DFT results

Formula  Space group  System  Theory  Remark  Result  observed
Na₅CoSO₂  P4/mmm  -  PBEsol  -  maximum local spin moment 1.830 Bohr magnetons  -
MnBiS₃  C2/m  -  LDA  -  maximum local spin moment 2.425 Bohr magnetons  -
MnBi₂Te₄  -  nanosheet, +6% biaxial strain in its plane  rSCAN  -  maximum local spin moment 4.380 Bohr magnetons  -
BaFe₂As₂O₈  R3̄  -  r2SCAN  -  maximum local spin moment 3.660 Bohr magnetons  -
CoAs₂P₂  P2₁/c  -  PBE  -  maximum local spin moment 0.000 Bohr magnetons  -
wolframite nickel tungstate  -  -2.4% uniaxial strain along [100]  PBE  -  maximum local spin moment 1.548 Bohr magnetons; strain energy Es 3.139 meV per atom; σ_uniaxial (tensile > 0) -3.613 GPa  NiWO4 (P2/c): ordered moment 2.25 μB (for Ni, by neutron diffraction, on a single crystal)
K₂FeC₂O₆  Fdd2  -  r2SCAN  -  maximum local spin moment 3.610 Bohr magnetons  -
neodymium oxybromide  P4/nmm  -  HSEsol  not the ground state  maximum local spin moment 2.842 Bohr magnetons  -
ordered MnSe₀.₅Te₀.₅  P2/m  -  PBE  -  maximum local spin moment 4.064 Bohr magnetons  -
Cr₃Mn₅O₁₂  R3̄  -  PBE+U  -  maximum local spin moment 4.700 Bohr magnetons  -
monoclinic manganese metavanadate  -  -3% biaxial strain in the (010) plane, other dimensions held  PBEsol  -  maximum local spin moment 4.001 Bohr magnetons; ⟨σ∥⟩ (tension positive) -7.757 GPa  -
Li₂GdIn  Fm3̄m  -  SCAN  -  maximum local spin moment 6.984 Bohr magnetons  -